When mercury(II) metavanadate [C2] is calculated with r2SCAN, the net moment is 0.00 μB/atom. We ran r²SCAN+rVV10 on inverse spinel magnesium orthotitanate [Imma] and found that its computed band gap is 3.12 eV. When BrF₂ [P1] is calculated with derived from diffusion Monte Carlo on cohesion (with LDA's fixed nodes, against r²SCAN+rVV10), the lowering of the cohesive energy by diffusion Monte Carlo is 0.29 eV per atom. When double perovskite LiBa2ReO6 [Fm-3m] is calculated with r2SCAN, the energy given off on taking up CO2 is 1.40 eV per molecule and the mass that the first step takes up as CO2 is 15.6 %. We ran r²SCAN+rVV10 on K3AuO2 [Ibam] and found that its volume is 19.9 Å³/atom. We ran PBE on D022 TiAl3 [I4/mmm] and found that its volume is 15.9 Å³/atom. When titanium carbide [Pm-3m] is calculated with PBE, the volume is 10.0 Å³/atom. Experiment gives TiC (Fm-3m) a volume of 10.13 Å³/atom (diffraction). When BaFe2O2S2 [Pmna] is calculated with r2SCAN, the net moment is 0.00 μB/atom. When PtCoFe₂N [P4/mmm] is calculated with r2SCAN, the computed band gap is 0.00 eV. When Th2SnN2Br [I4/mmm] is calculated with r2SCAN, the energy of formation is -1.78 eV/atom. We ran HSEsol on Al₂RaSe₄ [C2] and found that its volume is 32.6 Å³/atom. We ran r2SCAN on ZnMgS₂ [I-42d] and found that its computed least direct gap is 3.40 eV. When Fe₂O₅As [I4₁/amd] is calculated with r²SCANh, the density is 4.61 g/cm³. We ran r2SCAN on hexagonal lanthanum oxysulfide [P-3m1] and found that its volume is 19.9 Å³/atom. In experiments on it, the volume is 19.70 Å³/atom (diffraction). We ran r2SCAN on Ti₂ZrN₄ [Pnma] and found that its volume is 12.4 Å³/atom. We ran r2SCAN on GaZn₂PN₄ [I-4] and found that its volume is 10.6 Å³/atom. We ran PBE on monoclinic lanthanum nickel manganite and found that its density is 6.83 g/cm³, its energy above competing phases is -32 meV/atom and its cohesive energy is 6.04 eV/atom. We ran r²SCAN+U fit to orders, Monte Carlo on Co₂BiF₉ [C2] and found that its Néel temperature by the fit to orders is 148 K. When Al₃GaN₄ [Pmn2₁] is calculated with HSE06, the computed band gap is 4.97 eV. When Al3GaN4 (alloy, P63mc) is measured, the band gap is 5.2 eV (film, doped, 295 K, photoluminescence). When SrCr2O4 [Pmmn] is calculated with r2SCAN, the volume is 12.5 Å³/atom. Experiment gives it a volume of 12.51 Å³/atom (diffraction). We ran r2SCAN on LiGdCd2 [P4/mmm] and found that its largest atomic moment is 7.35 μB, its magnetisation is 0.00 T, its size of the spin polarisation at Fermi level is 0.0 % and its lead of parallel spins over the best other order is -23 meV per magnetic atom. When VRb₂Cl₄F₂ [C2/m] is calculated with r²SCAN+rVV10, the energy of formation is -2.40 eV/atom. When PdBaO₂ [Cmcm] is calculated with HSE06, the computed band gap is 1.89 eV. We ran HSE06 on lithium zinc silicate [Pmn2₁] and found that its computed band gap is 5.84 eV.